compound; space group; system; measured; method; remark; mean atomic volume [A^3/atom]
hexagonal Co9NiIr2; P-62m; -; -; HSE06; doubtful: the run may have ended in a false, metastable or unconverged electronic or spin state; 12.3
trigonal Mo3Cu2Al3; P3m1; -; -; EAM (force field); -; 16.6
triclinic Au2HPS4; P1; +2% (001) biaxial strain; -; PET-OMat-S+D3(BJ) (machine-learned potential); -; 20.7
Ti3Mo2Ni; P4/mmm; -; -; PBEsol; -; 14.6
beta-Ga2O3; -; under uniaxial strain of +1% in the [010] direction; unstrained Ga2O3 (C2/m): volume = 10.44 Å³/atom (273 K, diffraction); WC; -; 10.7
tetragonal Zr3AuZn2; P4/mmm; -; -; r2SCAN; -; 18.9
orthorhombic CdAl2O4; Pnma; -; -; SevenNet-0 (machine-learned potential); -; 9.7
Cr2PtAu5; I4/mmm; -; -; r2SCAN; -; 16.6
Ba2LaNbO6; R-3; +1.6% biaxial strain in the (0001) plane; unstrained Ba2LaNbO6 (C2/m): volume = 15.61 Å³/atom (300 K, diffraction); MACE-MPA-0 (machine-learned potential); -; 17.0
Nb3In; Cmmm; -; Nb3In (Pm-3n): volume = 18.64 Å³/atom (diffraction); PBEsol; -; 18.4
orthorhombic HfSnO4; Cmmm; -; -; PBEsol; -; 12.3
rhombohedral MgAgF3; R-3; -; -; PET-MAD-S 1.6 (machine-learned potential); -; 13.3